formula & space group & functional & ε_s & expt. \\
\hline
La2HfTaO7F & P-1 & HSE06 & 16.9 & - \\
ThGeO4 & I4_1/a & HSE06 & 17.9 & - \\
HfZrO4 & P-1 & r2SCAN & 18.7 & Hf0.5Zr0.5O2 (orthorhombic Pca2_1 (ferroelectric), Pca21): static permittivity 32 (film, 10 nm, 300 K, capacitance-electric field measurement) \\
YPaO4 & C2/m & r2SCAN & 21.7 & - \\
orthorhombic NdGaO3 & - & r2SCAN & 20.2 & static permittivity 23 (orthorhombic, microwave frequencies) \\
SmAlO3 & Pnma & HSE06 & 18.7 & static permittivity 20 (perovskite, ceramic, at microwave frequency) \\
Zr2O3(TeO3) & P2_1 & r2SCAN & 22.7 & - \\
La2MgIrO6 & P2_1/c & PBEsol+U & 21.7 & - \\
raspite-type PbWO4 & - & r2SCAN & 22.9 & PbWO4 (I41/a): static permittivity 21.4 (ceramic, microwave frequency) \\
STAS (Sr3Al3TaSi2O14) & - & HSE06 & 11.0 & - \\
CaFe2O4-type MgAl2O4 & - & HSE06 & 15.3 & MgAl2O4 (spinel, Fd-3m): static permittivity 8.2 (ceramic, at 1 MHz) \\
Bi2GeTeO8 & P-1 & r2SCAN & 22.7 & - \\
AlSF & P42/mmc & r2SCAN & 11.6 & - \\
ScGa2AlO6 & Pna2_1 & PBE0 & 13.2 & - \\
Ca2HfZrO6 & R3 & r2SCAN & 13.6 & - \\
CdHfTa2O8 & C2/c & HSE06 & 20.6 & - \\
Gd2TiO5 & P21/c & HSE06 & 13.3 & - \\
NiHf(BO3)2 & R-3 & r2SCAN+U, with HSE06's ε∞ & 11.0 & - \\
CaMgS2 & Pmmn & r2SCAN & 19.5 & - \\
SrAl2ThO6 & I4/mmm & r2SCAN & 26.4 & - \\
NiWO4 & P2/c & r2SCAN+U, with HSE06's ε∞ & 14.6 & static permittivity 17.4 (298 K, eps11, at 5-500 kHz) \\
Hf3ZrO8 & P-1 & r2SCAN & 18.1 & - \\
Li15MnO7N & Pm & r2SCAN, with HSE06's ε∞ & 17.3 & - \\
CaNdNiTaO6 & P21 & r2SCAN+U, with HSE06's ε∞ & 18.8 & - \\
AlTaO4 & C2/m & r2SCAN & 11.1 & - \\
kyanite (Al2SiO5) & P-1 & r2SCAN & 8.1 & static permittivity 7.8 (kyanite) \\
HfB2O5 & P2_1/c & r2SCAN & 10.9 & - \\
Zn4Ga3Al5O16 & R32 & HSE06 & 9.3 & - \\
La2Si2O7 & P2_1/c & HSE06 & 13.9 & - \\
Ba3Nd2Ag2O5Te2 & Cmc2_1 & r2SCAN & 22.1 & - \\
Ca3MoO6 & R3 & r2SCAN+U & 16.9 & - \\
CuSeO4 & P-1 & r2SCAN+U+rVV10, with HSE06's ε∞ & 8.3 & - \\